MoW4Ta2 (R-3m, rhombohedral)
functional: EAM (force field)
Hill shear modulus: 120.9 GPa
isotropic Young's modulus in the Voigt–Reuss–Hill (VRH) scheme: 313.9 GPa
C11: 429.3 GPa
C12: 181.3 GPa
C13: 172.6 GPa
C33: 426.0 GPa

W5Ta (Cmmm, orthorhombic)
functional: LDA (VWN)
electronic density of states near the Fermi level (within about 0.2 eV): 0.392 states/eV per atom

ZrSi (Pm-3m, cubic)
functional: HSE06
remark: doubtful: it includes the strain energy of another functional's geometry
formation energy per atom: -0.30 eV per atom
experiment: ZrSi (orthorhombic): formation enthalpy = -35.4 kcal/mol

SnHfS2Se2 (C2)
functional: TM
remark: doubtful: it includes the strain energy of another functional's geometry
formation energy per atom: -0.76 eV per atom

CsAuHgTe2 (Cmme)
functional: r2SCAN
lattice parameter a: 7.189 Å
b: 14.71 Å
lattice constant c: 7.181 Å
ρ_calc: 6.871 g/cm3
avg. NN distance r_NN: 2.937 Å
avg. distance from Hg to its 4 NNs: 2.895 Å

YInSbAsO8 (I-4m2)
functional: PBEsol
C13: 103.7 GPa
C33: 285.2 GPa
C44: 53.48 GPa
Hill-averaged Poisson ratio: 0.336
polycrystalline longitudinal elastic wave velocity v_l: 6.161 km s⁻¹
transverse sound velocity v_t of the polycrystalline aggregate: 3.061 km s⁻¹

Ge2Si3 (Cm, monoclinic)
functional: HSE12s
computed E_g (direct): 1.363 eV

Al2InScN4 (P-4m2, tetragonal), (100) biaxial strain, ε = -2.4%
functional: r2SCAN
lattice constant c: 9.136 Å
ρ_calc: 4.587 g/cm3
avg. NN distance r_NN: 1.948 Å
smallest first-neighbour distance of nitrogen: 1.884 Å
maximum distance from N to its first-shell neighbors: 2.124 Å
strain perpendicular to the (100) plane: 1.752 %

NbAuAl2 (P4/mmm), on the lattice of NbRhAl2
functional: r2SCAN
avg. NN distance r_NN: 2.672 Å
mean distance d_avg of the 8 nearest atoms from the Au site: 2.643 Å

LiSrSb (P-6m2, hexagonal), in the SrLiBi lattice
functional: PET-OMat-S (machine-learned potential)
lowest Γ-point phonon frequency excluding acoustic modes (imaginary reported as negative): 65.35 cm^-1

MoP (Cmcm, orthorhombic)
functional: AM05
atomic volume: 13.6 Å³/atom
experiment: MoP (P-6m2): volume = 14.35 Å³/atom (diffraction)

Pb2Sr2Ge2Sb3As (Cm, monoclinic)
functional: r2SCAN
formation energy per atom: -0.45 eV per atom

Al2Cu2SeSTe2 (C2, monoclinic)
functional: PBEsol
electron effective mass m*: 0.15 m0

Ga2Au2ScCa (P-3m1, trigonal), pressurized to 8 GPa
functional: r2SCAN+SOC
atomic volume: 18.3 Å³/atom

ZnAgAu2 (P4/mmm, tetragonal), pressurized to 6 GPa
functional: BLYP
atomic volume: 17.2 Å³/atom

Li3AgCl4 (R3m), +2% biaxial strain in the (0001) plane, other dimensions held
functional: HSE06
computed E_g (direct): 4.197 eV

ZnLa3N (P4/mmm, tetragonal)
functional: PBEsol
atomic volume: 23.4 Å³/atom

CsSnGaCl6 (P312)
functional: HSE06
computed E_g (direct): 4.060 eV

In2BaH2 (P-3m1, trigonal)
functional: PET-OMAD-S (machine-learned potential)
lowest Γ-point phonon frequency excluding acoustic modes (imaginary reported as negative): 70.74 cm^-1

Ga4Sc2ZrHfSb4 (I4mm, tetragonal)
functional: LDA
remark: doubtful: it includes the strain energy of another functional's geometry
formation energy per atom: -0.49 eV per atom

Al2Pd2VTa (P-4m2, tetragonal)
functional: r2SCAN
atomic volume: 17.4 Å³/atom

Ba2RuAlO6 (Fm-3m), +1.5% shear strain between [110] and [001]
functional: r2SCAN
remark: not the ground state
magnetization M: 0.30 μ_B/atom

LiNbO3-type ZnSnO3 (R3c), +0.75% uniaxial strain along [0001]
functional: PBEsol+D3(BJ)
E_strain: 0.297 meV atom⁻¹
σ_uniaxial (tensile > 0): 1.363 GPa

RhMo (P4/mmm, tetragonal)
functional: HSE06
lowest Γ-point phonon frequency excluding acoustic modes (imaginary reported as negative): 152.2 cm^-1

ZnCu3Y2 (R-3m, rhombohedral), in the Y2Ir3Zn lattice
functional: N12
computed energy gap: 0.00 eV

NbYO4 (P2/c, monoclinic)
functional: r2SCAN
computed E_g (direct): 4.172 eV
experiment: NbYO4 (C2/c): optical gap = 4.3 eV (luminescence excitation spectrum)

Zn2YSi2 (C2/m, monoclinic)
functional: PBEsol
electrical resistivity at 300 K: 17.3 micro-ohm cm

B3 ZnO, +4.5% [001] uniaxial strain
functional: PBEsol
computed energy gap: 0.55 eV
experiment: unstrained ZnO (zinc blende, F-43m): band gap = 3.27 eV

Y2SrO4 (Fd-3m, cubic)
functional: GAM
orientationally averaged electronic relative permittivity ε_r,∞: 3.643
directionally averaged long-wavelength refractive index: 1.909
birefringence Δn (n_e − n_o): 0.000

WMnB4 (Immm, orthorhombic)
functional: LDA
remark: doubtful
atomic volume: 8.0 Å³/atom

AuTi5 (Cmmm, orthorhombic)
functional: HSE06
remark: without LO-TO splitting
ω_max(Γ): 298 cm^-1

WVGe (P4/nmm)
functional: mBEEF
electronic density of states near the Fermi level (within about 0.4 eV): 0.706 states/eV per atom